Task: estimate the MACE-MPA-0 (machine-learned potential) result for La2CuTiO6 [Fm-3m].
Answer: shear modulus (Hill average) 50.53 GPa, Young's modulus (Hill average) 138.8 GPa, elastic constant C11 221.2 GPa, elastic constant C12 164.0 GPa, elastic constant C44 74.01 GPa and Poisson's ratio (Hill average) 0.374

Q: What does LDA give for trigonal GeSc₂Sb₂Te₇ [P3m1, trigonal]?
A: The energy of formation is -0.59 eV per atom.

Q: What does GGA-PBEsol give for orthorhombic NbTa₂TiO₈ [Imm2, orthorhombic]?
A: The density is 7.669 g/cm³, the mean distance to the nearest neighbour is 2.001 Å, the lattice constant a is 6.768 Å, the lattice constant b is 6.854 Å, the lattice constant c is 5.889 Å and the mean distance from the Ti site to its 6 nearest neighbours is 2.001 Å.

Q: What does SCAN give for hexagonal TaMg₁₄Na [P-6m2, hexagonal]?
A: The calculated band gap is 0.00 eV.

Task: estimate the GGA-PBE result for orthorhombic Nb₂TaC₃ [Immm, orthorhombic].
Answer: density of states within about 0.2 eV of the Fermi level 0.337 states/eV per atom

Q: What does GFN1-xTB (tight binding) give for trigonal NbSi₃C₂Ge₂ [P3m1, trigonal]?
A: The elastic constant C33 is 194.2 GPa, the elastic constant C44 is 22.76 GPa, the Poisson's ratio (Hill average) is 0.357, the longitudinal speed of sound in a polycrystal is 5.633 km/s, the transverse speed of sound in a polycrystal is 2.654 km/s and the elastic Debye temperature is 348.3 K.

Task: estimate the GGA-PBEsol result for wurtzite magnesium oxide.
Answer: volume 11.8 Å³ per atom
In the lab, MgO (Fm-3m) shows a volume of 9.33 Å³/atom (298 K, diffraction).

Task: estimate the r²SCAN result for Hf3Nb3Al2C4 [P3m1] (at 4 GPa).
Answer: lattice constant a 3.195 Å, lattice constant c 19.00 Å, density 9.062 g/cm³, mean distance to the nearest neighbour 2.318 Å, shortest distance from Al to its first shell of neighbours 2.837 Å and longest distance from Al to its first shell of neighbours 3.195 Å

Q: What does GGA-PBE give for anatase HfO2 [I41/amd]?
A: The elastic constant C33 is 220.9 GPa and the elastic constant C44 is 31.52 GPa.

Q: What does PBE+D3(BJ) give for orthorhombic Sn₂La [Cmmm, orthorhombic]?
A: The calculated band gap is 0.00 eV.

Q: What does PW91 give for C15 ScIr2 [Fd-3m] (-0.8% biaxial strain in the (110) plane)?
A: The density of states within about 0.2 eV of the Fermi level is 0.653 states/eV per atom.

Q: What does HSE give for orthorhombic SnSiO₄ [Cmmm, orthorhombic] ((001)-plane biaxial strain: -1%)?
A: The calculated band gap is 4.20 eV.

Task: estimate the vdW-DF result for hcp Zn [P63/mmc] (+2.25% biaxial strain in the (11-20) plane, other dimensions held).
Answer: lowest optical phonon at the zone centre (negative if imaginary) -30.24 cm⁻¹

Task: estimate the GGA-PBE result for hexagonal WC₂ [P6₄22, hexagonal].
Answer: calculated band gap 0.00 eV

Q: What does GGA-PBEsol give for orthorhombic CsCNS [Pnma, orthorhombic]?
A: The volume is 25.6 Å³ per atom.
In the lab, CsCNS (Pnma) shows a volume of 26.31 Å³/atom (diffraction).

Q: What does MACE-MPA-0 (machine-learned potential) give for tetragonal Al₂PtCo [P4/mmm, tetragonal]?
A: The energy of formation is -0.76 eV per atom.

Q: What does GGA-PBEsol give for Nb5MoN6 [P-6m2]?
A: The energy of formation is -1.23 eV per atom.

Task: estimate the PBE+D3(BJ) result for trigonal MoW₂NbS₈ [P3m1, trigonal] ((0001)-plane biaxial strain: +1.6%) (remark: doubtful).
Answer: density of states within about 0.4 eV of the Fermi level 0.189 states/eV per atom

Task: estimate the PET-OMAD-S (machine-learned potential) result for Sr3Pb3Nb4S16 [C2/m].
Answer: energy of formation -1.01 eV per atom

Task: estimate the WC result for CaCu5-type lanthanum pentanickel (at a pressure of 4 GPa).
Answer: density of states within about 0.2 eV of the Fermi level 1.185 states/eV per atom

Q: What does PET-OMat-S (machine-learned potential) give for orthorhombic AgCuS (silver copper sulfide) [Cmcm, orthorhombic]?
A: The shear modulus (Hill average) is 13.42 GPa, the Young's modulus (Hill average) is 36.49 GPa, the Poisson's ratio (Hill average) is 0.360, the longitudinal speed of sound in a polycrystal is 3.209 km/s, the transverse speed of sound in a polycrystal is 1.501 km/s and the elastic Debye temperature is 188.8 K.

Q: What does r²SCAN give for Rb2Au2I3Cl3 [Fmm2]?
A: The calculated smallest direct gap is 0.607 eV.

Q: What does r²SCAN give for trigonal SnGaSrH [P3m1, trigonal]?
A: The calculated band gap is 0.77 eV.

Q: What does PET-MAD-S 1.6 (machine-learned potential) give for tetragonal InAgKCsCl₆ [P4/nmm, tetragonal]?
A: The volume is 28.4 Å³ per atom.

Task: estimate the HSE result for a two-dimensional structure of MoWS₄ (both in-plane lattice constants changed by +1.5%).
Answer: electron affinity 4.16 eV

Task: estimate the vdW-DF-C09 result for cubic HgCs₂S [Fm-3m, cubic].
Answer: elastic constant C44 19.19 GPa, Poisson's ratio (Hill average) 0.330, longitudinal speed of sound in a polycrystal 2.525 km/s, transverse speed of sound in a polycrystal 1.272 km/s and elastic Debye temperature 131.0 K

Q: What does PW91 give for BeCd3S2Se2 [P3m1] (-0.5% biaxial strain in the (11-20) plane)?
A: The hole mass (harmonic mean over directions) is 0.372 m_e.

Task: estimate the GGA-PBE result for tetragonal Ga₁₀FeY₂ [I4/mmm, tetragonal].
Answer: net moment 0.00 μB per atom

Task: estimate the GGA-PBEsol result for alpha-quartz silica.
Answer: density 2.595 g/cm³, mean distance to the nearest neighbour 1.621 Å, lattice constant a 4.948 Å, lattice constant c 5.441 Å and shortest distance from Si to another atom 1.621 Å
Measurements on it find a density of 2.648 g/cm³ (α-quartz) and a = 4.9, c = 5.397 Å (α-quartz, single crystal).

Q: What does GGA-PBEsol give for rhombohedral MgGaInO₄ [R3m, rhombohedral] (+3% biaxial strain parallel to (0001), zero out-of-plane strain) (remark: without LO-TO splitting)?
A: The top optical phonon is 608 cm⁻¹.

Q: What does GGA-PBEsol give for 2H-silicon carbide [P6₃mc, hexagonal] ((10-10)-plane biaxial strain: +1.2%)?
A: The calculated smallest direct gap is 3.802 eV.
Experimentally, unstrained SiC (3C, F-43m) has a smallest direct gap of 6.0 eV (298 K).

Q: What does GGA-PBEsol give for Ag [R-3m] (at 8 GPa)?
A: The volume is 15.7 Å³ per atom.
As measured, Ag (Fm-3m) at ambient pressure has a volume of 17.06 Å³/atom (diffraction).